Calculated properties

orthorhombic tridymite (SiO2) in C2221 / HSE06@PBE / calculated band gap: 7.34 eV; vs experimental value: SiO2 (phase not stated): band gap = 9.0 eV (300 K)
Al5P3As2 in Imm2 / PBE / direction-averaged hole mass mh (harmonic mean): 0.299 m_e
InGaAl2O6 in R3 / PBEsol+D3(BJ) / volume: 9.7 Å^3/atom
Sr2Fe4P3Br3 in Amm2 / PET-OMat-S (machine-learned potential) / ΔEf: -0.60 eV atom⁻¹
NbW2S6 in Cm / rev-vdW-DF2 / electronic DOS in a window of about ±0.2 eV centered on the Fermi energy: 0.324 states/eV per atom
HfTa3(010) surface in Cmmm, 11.8 Å film / PBEsol / electronic DOS in a window of about ±0.2 eV centered on the Fermi energy: 1.440 states/eV per atom
Ta4NbC5 in I4/mmm, N substituting for C (next to 6 Ta), 10% N / PBE / electronic DOS in a window of about ±0.4 eV centered on the Fermi energy: 0.331 states/eV per atom
Rh in Fm-3m, (111) surface, 6.6 Å film / MEAM (force field) / surface formation energy: 2.60 J/m2
wurtzite cadmium(II) telluride in P6_3mc / PET-MAD-S 1.6 (machine-learned potential) / volume: 35.2 Å^3/atom; vs experimental value: CdTe (F-43m): volume = 34.01 Å³/atom (diffraction)
BiCuSeO in P4/nmm / HSEsol / calculated band gap: 1.05 eV; vs experimental value: band gap = 0.8 eV (ZrSiCuAs type, approximate)
TaMoN2(10-10) surface in P-3m1, 9.9 Å film / PBE / work function φ: 4.27 eV
SnSi3Ge4 in P3m1, Bi substituting for Sn, 1 in 4 / PBEsol / electronic DOS in a window of about ±0.4 eV centered on the Fermi energy: 0.154 states/eV per atom
Na5CoSO2 in P4/mmm, neutral vacancy on the O sublattice, 36-atom cell / PBE / total magnetization of the cell: 8.002 Bohr magnetons / maximum spin magnetic moment on a single atom: 1.912 Bohr magnetons
R-Nb2O5 in C2/m, (100) surface, 19.3 Å film / PBEsol / EA: 4.70 eV; vs experimental value: Nb2O5 (phase not stated): electron affinity = 4.25 eV
Cu2SSe in P3m1, neutral vacancy on the S sublattice (site 2 of 3), 36-atom cell, from the pure elements / LDA (remark: doubtful: it includes the strain energy of another functional's geometry) / E_form: 2.10 eV
orthorhombic lanthanum dititanate in Cmc2_1, Fe at the Ti position (site 2 of 2), 1 in 8 / HSE06 / calculated energy gap between occupied and unoccupied states: 2.276 eV / total magnetization of the cell: 4 Bohr magnetons / maximum spin magnetic moment on a single atom: 3.151 Bohr magnetons